Simulation summary

Task: estimate the EAM (force field) result for the MoPt2Cu(110) surface (space group P4/mmm) (d_slab = 5.8 Å).
Answer: E_surf 2.27 J/m^2

Task: estimate the LDA result for the Zr4Ag3(100) surface (space group I4/mmm) (d_slab = 8.4 Å).
Answer: workfunction 3.17 eV

Q: What does PBEsol give for a (010) film of Ge9C (about 8 Å thick)?
A: The ionization potential (IP) is 4.63 eV.

Task: estimate the r²SCAN+rVV10 result for a two-dimensional structure of Ge2O3 (space group R-3) (1L).
Answer: cleavage energy Ecl 0.27 J/m^2

Q: What does HSE06 give for a substitutional Lu impurity at the Ba site in Ba2LaNbO6 (space group C2/m) (1-in-6 replacement) (remark: doubtful: the cells may be in different spin or electronic states, so their differences needn't come from the stated change)?
A: The calculated largest gap near EF is 4.707 eV.

Task: estimate the AM05 result for RuFeSi (space group Cmcm).
Answer: N(E) within ~0.4 eV of EF 0.917 states/eV per atom, spin polarization ratio near the Fermi energy -20.67 % and maximum spin magnetic moment on a single atom 1.829 μB

Q: What does PBEsol give for a substitutional N impurity at the O site in FrYO2 (space group P63/mmc) (1-in-16 replacement)?
A: The calculated largest gap near EF is 1.688 eV and the calculated HOMO-LUMO energy gap ΔEHL is 0.113 eV.

Task: estimate the r2SCAN result for the Mg2Rh6C(111) surface (space group Fm-3m) (d_slab = 18.1 Å).
Answer: ⟨dNN⟩ 2.178 Å, geometric slab thickness excluding atomic radii 15.99 Å and shortest interatomic distance 1.993 Å

Task: estimate the PBEsol result for ordered Hg0.4Mg0.6Se0.6Te0.4 (space group Cm).
Answer: ΔEf -0.68 eV atom⁻¹

Q: What does SevenNet-l3i5 (machine-learned potential) give for a neutral vacancy on the Cd sublattice (site 2 of 3) in MgCd5Te6 (space group P-4m2) (vs. pure elements, 24 atoms/cell)?
A: The energy of formation is 1.63 eV.

Task: estimate the HSE06 result for the CaAg2SnS4(100) surface (space group I-42m) (d_slab = 9.2 Å).
Answer: calculated bandgap 2.40 eV

Q: What does PBEsol give for ZnCo3Te4O12 (space group P-1) (remark: not the ground state)?
A: The Voigt–Reuss–Hill shear modulus is 52.54 GPa, the polycrystalline Young's modulus (Hill) is 136.6 GPa, the highest zone-center phonon frequency of the computed cell is 640.1 cm^-1, the maximum spin magnetic moment on a single atom is 2.499 μB, the energy of mixing ΔE_mix (reference states: CoTeO3 and ZnTeO3, both in space group Pnma) is 1.783 meV per atom and the νH is 0.300.

Q: What does PBEsol+DMFT give for the IrCo2(100) surface (space group C2/m) (d_slab = 8.9 Å)?
A: The largest local d moment surviving at long times in the paramagnet is 1.354 μB, the largest instantaneous d-shell moment m_inst is 1.817 μB and the quasiparticle mass enhancement is 2.429.

Q: What does PBEsol give for NbW2CN2 (space group Amm2)?
A: The N(E) within ~0.4 eV of EF is 0.295 states/eV per atom.

Q: What does PBEsol give for ordered BaSi1.25Ge0.75 (space group R3)?
A: The average volume per atom is 25.8 Å^3/atom.

Task: estimate the HSE06 result for the NbNiSn(110) surface (space group F-43m) (d_slab = 6.3 Å).
Answer: workfunction 4.56 eV

Task: estimate the PBEsol result for Cs2RbI3 (space group Immm).
Answer: ΔEf -1.70 eV atom⁻¹

Task: estimate the LDA result for L12 Ni3Al.
Answer: N(E) within ~0.4 eV of EF 1.048 states/eV per atom, spin polarization ratio near the Fermi energy -17.36 % and maximum spin magnetic moment on a single atom 0.189 μB
When Ni3Al (Pm-3m) is measured, the ordered moment is 0.075 μB (cubic Cu3Au type (L1_2), for Ni, magnetisation).

Task: estimate the PBEsol result for the PtAgO2(001) surface (space group P2/m) (d_slab = 8.4 Å).
Answer: E_surf 0.54 J/m^2

Q: What does r²SCAN+rVV10 give for a neutral vacancy on the In sublattice (site 3 of 3) in ordered In0.5Ga0.125Al0.375P (space group Cm) (simulation box of 32 atoms)?
A: The maximum spin magnetic moment on a single atom is 0.076 μB.

Task: estimate the HSE06 result for a neutral native Ga interstitial in Y8GaAl2 (space group P-1) (simulation box of 33 atoms).
Answer: N(E) within ~0.4 eV of EF 0.706 states/eV per atom

Q: What does r2SCAN give for the Pb4GeTe5(11-20) surface (space group R-3m) (d_slab = 4.5 Å)?
A: The E_surf is 0.20 J/m^2.

Q: What does HISS give for the Li8Pb3(110) surface (space group C2/m) (d_slab = 4.0 Å) (remark: doubtful: it includes the strain energy of another functional's geometry)?
A: The E_surf is 0.56 J/m^2.

Task: estimate the r²SCAN+SOC result for the Au7In6Sb2(10-10) surface (space group P-3m1) (d_slab = 7.9 Å).
Answer: workfunction 4.50 eV

Q: What does HSEsol give for AcHO2 (space group P21/m)?
A: The calculated bandgap is 4.56 eV.

Task: estimate the HSE06 result for the V2RhC(11-20) surface (space group P63/mmc) (d_slab = 4.2 Å).
Answer: workfunction 3.99 eV

Task: estimate the OFR2 result for a substitutional S impurity at the O site (site 2 of 2) in trirutile Ta2VO6 (1-in-24 replacement) (remark: not the ground state).
Answer: net μ_spin per cell 12 μB and maximum spin magnetic moment on a single atom 2.454 μB

Task: estimate the HSE06 result for Pd4Au3 (space group Immm).
Answer: N(E) within ~0.2 eV of EF 0.557 states/eV per atom

Q: What does MS0 give for the HfVGe(001) surface (space group P4/nmm) (d_slab = 14.4 Å) (remark: doubtful: it includes the strain energy of another functional's geometry)?
A: The E_surf is 2.28 J/m^2.

Task: estimate the optB88-vdW result for a substitutional Te impurity at the I site in γ-Ag3SI (1-in-9 replacement) (remark: doubtful: it includes the strain energy of another functional's geometry).
Answer: substitutional energy 1.33 eV

Q: What does N12-SX give for a neutral native vanadium interstitial in NbVO5 (space group P4/nmm) (simulation box of 28 atoms) (remark: doubtful)?
A: The calculated largest gap near EF is 1.061 eV.

Task: estimate the HSE06 result for a substitutional Mg impurity at the Sr site in SrO2 (space group Cmcm) (dopant: Mg, 25%).
Answer: calculated largest gap near EF 4.970 eV and calculated HOMO-LUMO energy gap ΔEHL 4.970 eV